First-principles data

| Compound | Symmetry | System | Theory | Remark | Result | expt. |
|---|---|---|---|---|---|---|
| β-GeS2 | P21/c | - | HSE | it relaxed far from the starting structure | lattice constant a 6.819 Å; unit-cell edge length b 16.422 Å; unit cell dimension c 13.400 Å; unit cell parameter beta 91.76 ° | a = 6.695, b = 16.037, c = 11.423 Å (monoclinic layered, single crystal, 300 K, single-crystal X-ray diffraction, on the paper's own axes) |
| stibnite antimony trisulfide | Pnma, #62 | on the r2SCAN+rVV10 structure | DD-RSH-CAM with spin-orbit coupling | - | theoretical min. direct gap 1.83 eV | smallest direct gap = 1.72 eV (single crystal, direct, optical absorption) |
| CaFe2O4-type strontium indate | - | - | r2SCAN+D4 | - | mean atomic volume 13.2 Å³/atom | volume = 13.10 Å³/atom (diffraction) |
| spinel iron chromium sulfide | - | - | LAK | - | formation enthalpy -0.98 eV per atom | formation enthalpy = -488 kJ/mol (at 298 K, by galvanic cell measurements) |
| defect chalcopyrite mercury thiogallate | - | - | vdW-DF-cx | - | lattice constant a 5.517 Å; unit cell dimension c 10.231 Å | a = 5.507, c = 10.23 Å (defect chalcopyrite, 298 K) |
| rocksalt strontium oxide | Fm-3m, #225 | - | HSE | without LO-TO splitting | maximum zone-center phonon frequency (no LO-TO splitting) 207 cm^-1 | highest zone-centre phonon = 227 cm⁻¹ (infrared dielectric response) |
| D022 TaPd3 | - | - | revPBE | - | magnetic moment per atom 0.00 μB per atom | - |
| wolframite-type MgWO4 | P2/c | - | rev-vdW-DF2 | - | C33 278 GPa; C44 75.1 GPa; C66 44.5 GPa | - |
| chalcopyrite silver gallium selenide | - | on the r2SCAN structure | B3LYP | - | theoretical electronic band gap 1.60 eV | band gap = 1.8 eV (chalcopyrite, 298 K) |
| Ba4Ru3O10 | Cmce | - | PBE+D3 | in its own antiferromagnetic order | magnetic moment per atom 0.00 μB per atom | - |
| fluorite-type AuGa2 | - | - | PBE+D3 | - | formation enthalpy -0.21 eV per atom | - |
| CuAs2O4 | P42/mbc | - | HSEsol | the highest polar mode's | long-wavelength transverse optical (TO) phonon frequency 788 cm^-1 | - |